Ce2Ni7P4 (Pmn21): calculated and measured properties

Volume. Calculations give 13.61 Å³/atom with r²SCAN. In the lab it is 13.95 Å³/atom (293 K, diffraction).